Compound & Symmetry & System & Functional & Remark & Result & measured \\
\hline
Sc₄SnSe₃ & Cmmm & - & LDA & - & density of states within about 0.2 eV of the Fermi level 0.479 states/eV per atom & - \\
2H-barium nickel trioxide & P6₃/mmc & - & MN15-L & - & mean electron effective mass 1.39 m_e & - \\
Y₂NiZn & P4/mmm & - & r2SCAN+rVV10 & - & formation energy -0.37 eV/atom & - \\
Cs5CoSeO2 & P4/mmm & - & LDA+U & - & largest spin moment on one atom 1.794 μB & - \\
MnIn2S2Se2 & C2 & spins parallel & HSE06 & - & calculated band gap 1.92 eV & - \\
C₁₆H₁₂Te₂ & P2₁ & - & rVV10 & - & hole mass (harmonic mean over directions) 2.850 m_e & - \\
HfZrB & C2/m & - & PET-OMAD-S (machine-learned potential) & - & energy relative to the P2/m order 2.912 meV/atom & - \\
In₃B₂As₅ & Imm2 & (100)-plane biaxial strain: +3% & r²SCAN & - & volume 22.6 Å³/atom & - \\
Ca₂PN₃ & Cmce & - & GGA-PBEsol & - & onset of strong absorption (10 per μm) 3.460 eV; reflectance at 589 nm 18.07 %; refractive index at 589 nm 2.479; extinction coefficient at 589 nm 0.000; refractive index at 193 nm 2.490; extinction coefficient at 193 nm 1.212 & - \\
plutonium & Fddd & (010) biaxial strain, ε_∥ = +3.6%, ε_⊥ = 0 & r²SCAN & - & calculated band gap 0.00 eV & unstrained Pu (γ, orthorhombic, Fddd): band gap = 0 eV (metallic, no gap) \\
Ir₂Te & P6₃/mmc & - & GGA-PBEsol & - & formation energy 0.35 eV/atom & - \\
Mg3S2Te & Immm & - & GGA-PBEsol & - & shear modulus (Hill average) 42.60 GPa; Young's modulus (Hill average) 104.9 GPa; Poisson's ratio (Hill average) 0.232; longitudinal speed of sound in a polycrystal 5.798 km/s; transverse speed of sound in a polycrystal 3.426 km/s & - \\
Sr₂Sn & Pnma & - & r²SCAN & - & hole mass (harmonic mean over directions) 0.338 m_e & - \\
C₆H₁₆O₁₄ & P1̄ & P = 2 GPa & HSE06+D3 & - & volume 6.8 Å³/atom & C6H16O14 (P-1) at ambient pressure: volume = 7.50 Å³/atom (295 K, diffraction) \\
SnPb3 & Pmmn & on the lattice of GePb3 & LDA & - & density of states within about 0.2 eV of the Fermi level 0.200 states/eV per atom & - \\
MoSSe & - & free-standing 2D crystal & SCAN & doubtful & ionization energy 6.27 eV & - \\